First-principles data

With DFT (PBEsol), we obtain for Au2CaSi2 [I4/mmm] a density of states within about 0.2 eV of the Fermi level of 0.278 states/eV per atom.

Calculations on VNbTaN3 [P3m1] ((0001)-plane biaxial strain: +0.5%) with r2SCAN meta-GGA yield a density of states within about 0.2 eV of the Fermi level of 0.087 states/eV per atom, an energy relative to the unstrained cell of 1.175 meV/atom and a mean in-plane stress, positive in tension of 3.900 GPa.

With PET-OMAD-S+D3(BJ) (machine-learned potential), we obtain for Al2Se3S2 [Cm] (-1% uniaxial deformation along [010]) an energy relative to the unstrained cell of 0.743 meV/atom and a uniaxial stress, positive in tension of -1.166 GPa.

Calculations on PbNiLu [P6_3mc] (under 8 GPa) with r2SCAN meta-GGA yield a change in volume of -7.745 %.

Calculations on RuMo5Ge2 [P-4m2] with DFT (PBEsol) yield a density of states within about 0.2 eV of the Fermi level of 0.676 states/eV per atom, a shear modulus (Hill average) of 103.9 GPa, a Young's modulus (Hill average) of 274.9 GPa, an elastic constant C11 of 424.0 GPa, an elastic constant C12 of 175.9 GPa and an elastic constant C13 of 170.1 GPa.

Calculations on Ga2NiRu3 [P-3m1] with DFT (PBEsol) yield a calculated band gap of 0.0 eV.

With PET-OMat-S (machine-learned potential), we obtain for Ga5NP4 [Imm2] (remark: without LO-TO splitting) a highest zone-center phonon of 544 cm-1.

Calculations on wadsleyite (Mg2SiO4) [Imma] (under biaxial strain of +3.6% in the (001) plane, other dimensions fixed) with DFT (PBEsol) yield an electron effective mass of 0.36 m_e.

Calculations on Mg2PdAl [P63/mmc] with EAM (force field) (remark: without LO-TO splitting) yield a highest zone-center phonon of 304 cm-1.

With SevenNet-0 (machine-learned potential), we obtain for TlScF6 [R-3] an elastic constant C44 of 43.26 GPa, a Poisson's ratio (Hill average) of 0.171, a longitudinal speed of sound in a polycrystal of 3.846 km/s, a transverse speed of sound in a polycrystal of 2.423 km/s and an elastic Debye temperature of 301.5 K.

With HISS, we obtain for Au6TaMg [P4/mmm] an elastic constant C33 of 169.7 GPa, an elastic constant C44 of 52.14 GPa and a Poisson's ratio (Hill average) of 0.386.

With AM05, we obtain for WCo3 [Pm-3n] (spins alternating (111) planes) (remark: doubtful: it includes the strain energy of another functional's geometry) an energy relative to the ferromagnetic start of -54.05 meV per Co atom.

Calculations on Cd2SrCl6 [C2/m] with PBEsol+D3(BJ) yield a calculated band gap of 3.2 eV.

Calculations on Co2CuAl3 [P4/mmm] (-0.75% biaxial strain in the (100) plane) with r2SCAN meta-GGA yield a volume of 12 Å³/atom.

Calculations on huanzalaite (WMgO4) (-1.5% strain along [010], no Poisson relaxation) with RS-DDH yield a calculated smallest direct gap of 5.622 eV. When WMgO4 (P2/c) is measured, the optical gap is 4.17 eV (at an unstated temperature, by ultraviolet–visible spectroscopy, on a sample made by solid-state reaction).

Calculations on C4H10N4Te2 [P-1] (at 4 GPa) with r2SCAN+D3(BJ)-ATM yield a volume of 10 Å³/atom.